Computed values

ordered Cd$_{0.5}$Zn$_{0.5}$Te (P3m1) was studied in DFT-PBE, where its atomic volume equals 32.9 A^3/atom.

A (001)-oriented surface of molybdenum digermanide (Pnma) (d$_{slab}$ = 8.5 Å) was studied in DFT-PBE, where its specific surface energy equals 2.12 J m⁻².

Within DFT-PBE, a (0001)-oriented surface of Co$_3$Si (P6$_3$/mmc) (d$_{slab}$ = 3.9 Å) is found to have a DOS within ~0.2 eV of E$_F$ of 2.396 states/eV per atom.

Within DFT-PBE, the (11-20) surface of Na2TaNbO6 (R-3) (5.5 Å film) is found to have an ionization potential (IP) of 5.95 eV.

Within DFT-PBE, a (010) surface slab of NiPtGeSi (approximately 12 Å thick, with Pd on the outermost Pt sites) is found to have a WF of 4.29 eV.

Within DFT-PBE, substitutional Zn on the Al site (site 5 of 6) in ordered AlAs$_{0.5}$P$_{0.5}$ (P3m1) (1 out of 18) (remark: doubtful: it includes the strain energy of another functional's geometry) is found to have a substitution energy E$_{sub}$ of 1.22 eV.

Substitutional Pd on the Cu site in AlCuCo (F$\bar{4}$3m) (1 out of 8) was studied in MACE-MPA-0 (machine-learned potential), where its substitution energy E$_{sub}$ equals -0.66 eV.

Within DFT-PBEsol, Cr$_3$Ag$_2$Se$_5$STe (P31m) is found to have a density ρ of 6.890 g/cm³, a mean nearest-neighbour (NN) spacing of 2.421 Å, a lattice parameter a of 5.551 Å, a cell parameter along the c axis of 8.364 Å, an avg. distance from S to its 3 NNs of 2.259 Å and an avg. distance from Se to its 3 NNs of 2.401 Å.

Within DFT (LDA), WTaSi$_4$ (P$\bar{1}$) is found to have an atomic volume of 13.6 A^3/atom.

baddeleyite-type hafnium oxide was studied in HSE06@PBE, where its calculated widest gap in the density of states around E$_F$ equals 5.877 eV and its calculated electronic gap between occupied and empty levels equals 5.877 eV. Measurements on it find a band gap of 5.54 eV (monoclinic, single crystal, optical measurement quoted from earlier work).

A (110) surface slab of tin dioxide (approximately 7 Å thick, with Zr on the outermost Sn sites) was studied in DFT-PBE, where its conduction band minimum below the vacuum level equals 4.03 eV.

Substitutional In on the Hf site in hafnium ditelluride (Fd$\bar{3}$m) (1 out of 16) was studied in r²SCAN+rVV10 (remark: doubtful: it includes the strain energy of another functional's geometry), where its substitution energy E$_{sub}$ equals 2.40 eV.

Within DFT-PBE, a neutral Ge vacancy in SrPd2Ge2 (I4/mmm) (25-atom cell) is found to have a mean radial displacement of the defect's first coordination shell (positive outward) of 0.274 Å and a max. displacement of host atoms of 0.333 Å.

A two-dimensional (2D) nanosheet of lead bromide (R$\bar{3}$m) (thickness 1 layer) was studied in HSE06@PBE, where its calculated smallest direct gap equals 4.030 eV. Experimentally, bulk PbBr2 (Pnma) has a band gap of 4.1 eV (8 K, two-photon excitation spectroscopy).

Within DFT (r2SCAN), the neutral As vacancy (site 1 of 2) in ordered GaP$_{0.4}$As$_{0.6}$ (Cm) (30-atom supercell, referenced to the pure elements) is found to have a ΔE$_f$ of 3.79 eV.

Within DFT (r2SCAN), ordered SrBr$_{0.5}$ClI$_{0.5}$ (P$\bar{6}$m2) is found to have a density ρ of 2.829 g/cm³, a mean nearest-neighbour (NN) spacing of 2.947 Å, a lattice parameter a of 5.021 Å, a cell parameter along the c axis of 12.18 Å, an avg. distance from Br to its 2 NNs of 2.929 Å and an avg. distance from Cl to its 2 NNs of 2.899 Å.

PbSi$_2$Ge$_3$ (Imm2) was studied in AM05, where its DOS within ~0.2 eV of E$_F$ equals 0.063 states/eV per atom.

Within SevenNet-l3i5 (machine-learned potential), CoReP (Pnma) is found to have an isotropic shear modulus μ (Hill approximation) of 67.24 GPa and an aggregate Young's modulus Y (VRH) of 187.1 GPa.

Within DFT-PBEsol, Sr4Al2TaNbO12 (I4/mmm) is found to have an enthalpy of formation of -3.12 eV/atom.

Within revPBE, a (100) surface slab of ordered Ba$_{0.8}$Sr$_{0.2}$ (film thickness ~11 Å, {210}-oriented with respect to the parent cubic axes, Ca in place of the outermost Ba) is found to have a DOS within ~0.2 eV of E$_F$ of 0.834 states/eV per atom.

Within rVV10, a two-dimensional (2D) nanosheet of Sn$_2$MgGeO$_4$ (Pm) (thickness 1 layer) is found to have a calculated energy gap of 2.42 eV.

Within PBE+D3(BJ), niobium diselenide (P6$_3$/mmc) is found to have an atomic volume of 20.6 A^3/atom. Experiment gives NbSe2 (P63/mmc) a volume of 21.44 Å³/atom (diffraction).

Within DFT (r2SCAN), the (110) surface of Co (Fm-3m) (5.0 Å film) is found to have a DOS within ~0.2 eV of E$_F$ of 1.052 states/eV per atom, a spin polarization near the Fermi level of -70.27 % and a highest spin moment of any atom of 2.043 μ_B.

Within PET-OMAD-S (machine-learned potential), the neutral N self-interstitial in Zr$_2$HfN$_3$ (P$\bar{3}$m1) (24-atom supercell, referenced to the pure elements) is found to have a ΔE$_f$ of 3.31 eV.

Within rev-vdW-DF2, a two-dimensional (2D) nanosheet of Bi$_2$MnS$_4$ (R$\bar{3}$m) (thickness 1 layer) is found to have an enthalpy of formation of -0.44 eV/atom.

ordered PbZr$_{0.5}$Ti$_{0.5}$O$_3$ (Amm2) was studied in DFT-PBEsol, where its atomic volume equals 13.5 A^3/atom.

Within RPBE, substitutional Ge on the Ga site (4-fold site) in Ga$_7$Pt$_3$ (Im$\bar{3}$m) (1 out of 28) is found to have a DOS within ~0.4 eV of E$_F$ of 0.219 states/eV per atom.

Al$_{10}$Co$_3$PtRh (Pm) was studied in DFT (r2SCAN), where its DOS within ~0.4 eV of E$_F$ equals 0.369 states/eV per atom.

The (100) surface of orthorhombic TiNiSi (Pnma) (6.2 Å film) was studied in DFT-PBE, where its mean nearest-neighbour (NN) spacing equals 2.358 Å, its film thickness (nucleus to nucleus) equals 5.762 Å and its separation of the closest pair of atoms equals 2.233 Å.

Within WC, substitutional Te on the I site in NaCl-type sodium iodide (25% Te doping) is found to have a calculated widest gap in the density of states around E$_F$ of 3.117 eV and a calculated electronic gap between occupied and empty levels of 0.000 eV. In the lab, undoped NaI (Fm-3m) shows a band gap of 5.8 eV.

ordered Hf$_{0.5}$Zr$_{0.25}$Ti$_{0.25}$O$_2$ (P1) was studied in DFT-PBEsol, where its Γ-point frequency of the computational cell's topmost phonon branch equals 769.3 cm^-1 and its formation energy referenced to the P21 phases of HfTiO$_4$ and HfZrO$_4$ equals 2.627 meV atom⁻¹.

Within revPBE+D3(BJ), a (111)-oriented surface of fluorite cadmium fluoride (d$_{slab}$ = 12.7 Å) (remark: doubtful: it includes the strain energy of another functional's geometry) is found to have a specific surface energy of 0.52 J m⁻².